Simulation summary

With GGA-PBE, we obtain for ZrBe2 (P6/mmm) a volume of 13.6 Å³ per atom.
Calculations on Au4TeI2 (C2/m) with r2SCAN+D4 yield a volume of 31.4 Å³ per atom.
Calculations on YCo2RuB2 (Cmmm) (spin-unpolarized) with r²SCAN yield a volume of 11.5 Å³ per atom.
With r2SCAN+U, we obtain for MnOsO4 (P21/c) a volume of 10.7 Å³ per atom.
Calculations on Ba3Zn2As4 (C2/m) with r²SCAN yield a volume of 28.1 Å³ per atom. In experiments on Ba3Zn2As4 (C2/m), the volume is 28.08 Å³/atom (296 K, diffraction).
Calculations on Mg4NiRh (I422) with r²SCAN yield a volume of 17.6 Å³ per atom.
Calculations on Cs4PtTl4 (P-43m) with GGA-PBE yield a volume of 55.6 Å³ per atom.
Calculations on GdRh2SiB (I4mm) with r²SCAN yield a volume of 14.8 Å³ per atom.
Calculations on Ba3Sn2O6(OH)2 (P1) with r2SCAN+rVV10 yield a volume of 13.7 Å³ per atom.
Calculations on MoB (Pnma) with r²SCAN yield a volume of 10.4 Å³ per atom. Experimentally, MoB (I41/amd) has a volume of 10.23 Å³/atom (diffraction).
With GGA-PBE, we obtain for NiNbSe2 (P63/mmc) a volume of 17.0 Å³ per atom.
With r2SCAN+rVV10, we obtain for KUOF5 (I4mm) a volume of 25.4 Å³ per atom.
With GGA-PBE, we obtain for ThAs2O7 (P63/mmc) a volume of 22.4 Å³ per atom.
With r²SCAN, we obtain for LuAuO2 (R-3m) a volume of 15.8 Å³ per atom.
Calculations on ferric oxide (P3121) with r2SCAN+U yield a volume of 14.5 Å³ per atom. When Fe2O3 (R-3c) is measured, the volume is 10.06 Å³/atom (diffraction).
Calculations on NaReO3 (Fd-3m) with r²SCAN yield a volume of 13.2 Å³ per atom.
Calculations on potassium pyrosulfate (C2/c) with r²SCAN yield a volume of 14.9 Å³ per atom. As measured, K2S2O7 (C2/c) has a volume of 14.95 Å³/atom (diffraction).
Calculations on marcasite-type manganese diantimonide with r²SCAN yield a volume of 24.3 Å³ per atom.
Calculations on Ta2ReB6 (P-6m2) with GGA-PBE yield a volume of 9.6 Å³ per atom.
Calculations on RbAgBr3 (C2/m) with r2SCAN+rVV10 yield a volume of 30.4 Å³ per atom.
With GGA-PBE, we obtain for YTaOs2 (Fm-3m) a volume of 17.7 Å³ per atom.
Calculations on dibarium ferrite (I4/mmm) with r2SCAN+rVV10 yield a volume of 14.3 Å³ per atom.
Calculations on Au2InAl2 (P-3m1) with r²SCAN yield a volume of 19.7 Å³ per atom.
With r²SCAN, we obtain for LaIr3Si2 (Imma) (spin-unpolarized) a volume of 16.6 Å³ per atom.
Calculations on W4O11Cl2 (P6mm) with r²SCAN yield a volume of 18.3 Å³ per atom.
Calculations on Rb2CaF4 (I4/mmm) with r²SCAN yield a volume of 19.6 Å³ per atom.
Calculations on SmPd2Al3 (P6/mmm) with GGA-PBE yield a volume of 18.1 Å³ per atom. In the lab, it shows a volume of 17.76 Å³/atom (diffraction).
With r2SCAN+rVV10, we obtain for Mo3CoB3 (Cmcm) a volume of 10.1 Å³ per atom.
Calculations on NaLaFeO4 (P4/nmm) with r2SCAN+U+rVV10 yield a volume of 12.7 Å³ per atom.
Calculations on Zr2InN (P63/mmc) with GGA-PBE yield a volume of 17.6 Å³ per atom.
With r²SCAN, we obtain for Li5CuO4 (P-1) a volume of 8.7 Å³ per atom.
With GGA-PBE, we obtain for Ti8Sn (Cmcm) a volume of 17.8 Å³ per atom.